DFT results

Hg₃Zn₂CdS₃Se₃ [No. 157], neutral S on the Se site, 36-atom host supercell, chemical potentials taken from the elemental phases
functional: PBEsol
energy of formation: -0.13 eV

Si2CGe [Pm], neutral Ge vacancy (site 1 of 2), 32-atom cell, from the pure elements
functional: PET-OMAD-S (machine-learned potential)
energy of formation: 1.19 eV

PtPdSi₂ [No. 31]
functional: r2SCAN
lattice parameter a: 3.563 Å
length of lattice vector b: 5.578 Å
c: 6.015 Å
density: 9.934 g/cm^3
average nearest-neighbor distance: 2.424 Å
shortest interatomic distance d_min: 2.412 Å

ordered Mg₀.₇₅Cd₀.₂₅, slab cut parallel to the (111) plane, ~8 Å thick, outermost Cd replaced by Bi
functional: PBEsol
computed E_gap: 0.00 eV

CaLa₅ [No. 12], (010) facet, 3.8 Å thick
functional: PBE
specific surface energy: 0.84 J/m^2

WMoS4 [Cm]
functional: LDA
volume: 16.9 Å^3/atom

Cd2SSe [P4/mmm], As substituting for S, 25% As
functional: MS2
remark: doubtful
density of states within about 0.4 eV of the Fermi energy: 0.273 states/eV per atom

Cd3SSeTe [Imm2], neutral Cd vacancy (next to 2 S and 2 Se), 30-atom cell
functional: PBE
remark: doubtful: the moment doesn't fit the electron count, so bands are partly filled on this k-mesh
cell spin magnetic moment: 1.671 Bohr magnetons
maximum atom-resolved spin moment: 0.131 Bohr magnetons

As₄P₃I₃, nanosheet
functional: PBE
formation energy: 0.01 eV/atom

Y5Sc3In4N12 [I-4m2]
functional: r2SCAN
formation energy: -1.29 eV/atom

ZrGe2 [Cmcm], (001) surface, 3.8 Å film
functional: PBE
computed E_gap: 0.00 eV
measured: bulk ZrGe2 (oC12 (ZrSi2), Cmcm): band gap = 0 eV (a metal, no gap)

NbMo [Cmmm], (010) surface, 9.1 Å film
functional: PBEsol
average nearest-neighbor distance: 2.706 Å
z_max − z_min of the slab's atomic positions: 6.831 Å
shortest interatomic distance d_min: 2.660 Å

Pb3SSeTe [I4mm], (100) surface, 8.7 Å film
functional: PET-OMat-S (machine-learned potential)
specific surface energy: 0.17 J/m^2

ordered Al₀.₅Ga₀.₅Cl₃, nanosheet
functional: PBE0@PBE
conduction band minimum below the vacuum level: 3.05 eV

ceria [No. 141], (001) facet, 5.9 Å thick
functional: PBE
computed E_gap: 1.32 eV
measured: bulk CeO2 (Fm-3m): band gap = 3.19 eV

orthorhombic barium chloride [No. 62], (010) facet, 4.7 Å thick
functional: PBE0@PBE
ionization potential: 9.23 eV

rutile vanadium dioxide, (100) facet, 11.5 Å thick
functional: PBE
average nearest-neighbor distance: 1.854 Å
z_max − z_min of the slab's atomic positions: 11.12 Å
shortest interatomic distance d_min: 1.747 Å

rutile MnF2 [P42/mnm]
functional: HSE03
remark: not the ground state
magnetic moment per atom: 1.67 μ_B/atom

chalcopyrite silver gallium selenide [No. 122]
functional: PBE
volume: 25.8 Å^3/atom
measured: volume = 24.26 Å³/atom (diffraction)

ferroelectric lithium tantalate, (112̄0) facet, 10.3 Å thick
functional: LDA
conduction band minimum below the vacuum level: 3.64 eV

monoclinic InSe [C2/m], sheet, 4 layers
functional: HSE06
computed E_gap: 1.98 eV
measured: InSe (rhombohedral gamma, R3m): band gap = 1.34 eV (few layers, 12 nm, photoluminescence)

RhCo4 [I4/m]
functional: PBEsol
maximum atom-resolved spin moment: 1.703 Bohr magnetons

InGaAlAs3 [P3m1]
functional: r2SCAN
formation energy: -0.47 eV/atom

AuI [P42/ncm], sheet, 2 layers
functional: PBE+D3(BJ)
mh* (harmonic average over directions): 0.392 mₑ